Simulation summary

HSE06@PBE gives a two-dimensional crystal of α-stannous selenide (3L) a computed electronic band gap of 1.14 eV. Measurements on SnSe (alpha phase monolayer, staggered black-phosphorus type, Pnma) find a band gap of 2.12 eV (monolayer, film, 4.2 K, scanning tunneling spectroscopy).
r2SCAN meta-GGA gives Si₂CGe(112̄0) in P3m1 (6.9 Å slab) (remark: doubtful: it includes the strain energy of another functional's geometry) a surface formation energy of 0.49 J m-2.
PBE+D3(BJ) gives the Sb_Te defect in TiMoS₂Te₂ in P6̄m2 (1/8 substitution) a lattice parameter along the a axis of 3.381 Å, a c of 12.45 Å, a ⟨d⟩ from the doped site to its 3 NNs of 2.794 Å and a volumetric strain based on volume per atom of -0.878 %.
DFT (PBE) gives Al₅PAs₄ in R3m a lowest zone-center optical phonon frequency (negative if imaginary) of 52.91 cm⁻¹.